Simulation summary

Within GFN1-xTB (tight binding), ZB InP (+2.4% shear strain between [110] and [001]) (remark: without LO-TO splitting) is found to have a top zone-centre optical mode of 335 cm-1. When unstrained InP (zinc blende (B3), F-43m) is measured, the highest zone-centre phonon is 306.9 cm⁻¹ (confocal micro-Raman).
SbFeO3 (R3c) (+0.75% shear strain between [11-20] and [0001]) was studied in GGA-PBEsol, where its mean distance to the closest neighbouring atom equals 1.953 Å, its shortest O–X distance (X in the first shell) equals 1.919 Å and its largest O–ligand distance in the first coordination shell equals 2.156 Å.
Within GGA-PBEsol, NiMnS2 (R-3m) (remark: doubtful) is found to have an atomic volume of 14.0 Å³/atom.
hcp Ti (at 8 GPa) was studied in GGA-PBE, where its density of states within about 0.2 eV of the Fermi energy equals 1.028 states/eV per atom and its average v_F equals 2.828 10⁵ m/s.
Within r²SCAN, Al2PAs (P3m1) (+1% uniaxial strain along [11-20]) is found to have a lowest ω_opt(Γ) (< 0 if imaginary) of 52.43 cm-1, a mean electronic dielectric constant ε_∞ of 7.797 and an isotropically averaged refractive index n(λ → ∞) of 2.792.
Sn2SSe3 (P-3m1) (at 1 GPa) was studied in MACE-MPA-0+D3(BJ) (machine-learned potential), where its atomic volume equals 23.9 Å³/atom.
GaIn2N2As (P3m1) was studied in MACE-MPA-0 (machine-learned potential), where its second-order elastic constant C44 equals 28.79 GPa, its ν (Hill average) equals 0.329, its Vickers hardness H_V from an empirical formula equals 5.099 GPa, its polycrystalline longitudinal elastic wave velocity v_l equals 4.662 km s⁻¹, its transverse wave speed c_T in a polycrystalline solid equals 2.356 km s⁻¹ and its θ_D^el equals 298.4 K.
Cs3Bi7Se12 (Cm) (+1% uniaxial strain along [100]) was studied in PET-OMat-S+D3(BJ) (machine-learned potential), where its strain energy per atom equals 0.316 meV/atom and its uniaxial stress σ (positive in tension) equals 0.308 GPa.
LuYO3 (P3m1) was studied in GGA-PBE, where its incompressibility equals 146 GPa.
Within GGA-PBEsol, GaInPAs (Pm) (-1.5% biaxial strain in the (100) plane) is found to have a largest In–ligand distance in the first coordination shell of 2.585 Å and an ε_⊥ (normal to the (100) plane) of 0.849 %.
Within HSE06@PBE, PbGeSi2O8 (C2) is found to have a calculated band gap E_g of 3.70 eV.
Within GGA-PBEsol, BiCuCs2Br6 (Fm-3m) is found to have an effective mass of electrons of 0.28 m0.
Within Tersoff (force field), α-Ge is found to have an incompressibility of 76 GPa. When it is measured, the bulk modulus is 77.8 GPa (single crystal, 298 K, from single-crystal stiffnesses).
Within r²SCAN, FeScLa2O6 (R-3) (at 20 GPa) is found to have an a-axis length of 5.449 Å, a lattice constant c of 12.93 Å, a density ρ of 7.111 g/cm3, a mean distance to the closest neighbouring atom of 1.986 Å, a shortest La–X distance (X in the first shell) of 2.386 Å and a largest La–ligand distance in the first coordination shell of 2.723 Å.
HfSiC2 (P63mc) (+1.6% biaxial strain in the (0001) plane) was studied in GGA-PBEsol (remark: doubtful), where its mean electronic dielectric constant ε_∞ equals 12.35.
PdRuSi (P-62m) was studied in PET-OMat-S (machine-learned potential), where its lowest ω_opt(Γ) (< 0 if imaginary) equals 53.51 cm-1.
CrSe2 (P-3m1) (-1.5% biaxial strain in the (0001) plane) was studied in r²SCAN, where its magnetic moment per atom equals 0.77 μB per atom.
Within GGA-PBE, Sn3As4 (Fd-3m) is found to have an atomic volume of 28.1 Å³/atom.
Within WC, Pb3GeSn2 (P3m1) (at 6 GPa) is found to have a density of states within about 0.2 eV of the Fermi energy of 0.154 states/eV per atom.
NiPd2PtSi4 (Pm) (+1.6% biaxial strain in the (100) plane) was studied in PET-OMat-S (machine-learned potential), where its atomic volume equals 14.6 Å³/atom.
YP2 (P6/mmm) was studied in r²SCAN, where its density ρ equals 4.476 g/cm3, its mean distance to the closest neighbouring atom equals 2.611 Å, its a-axis length equals 4.149 Å, its lattice constant c equals 3.755 Å and its P-site bond length averaged over the 3 nearest neighbours equals 2.395 Å.
Sn3Cu (P63/mmc) was studied in GGA-PBEsol, where its calculated band gap E_g equals 0.00 eV.
Within PET-MAD-S 1.6 (machine-learned potential), antiperovskite AlLa3C is found to have an incompressibility of 66 GPa.
Within GGA-PBEsol, GaGeSbTe4 (I-4m2) is found to have a density ρ of 6.448 g/cm3, a mean distance to the closest neighbouring atom of 2.891 Å, an a-axis length of 5.900 Å, a lattice constant c of 11.46 Å and a Ga-site bond length averaged over the 6 nearest neighbours of 2.910 Å.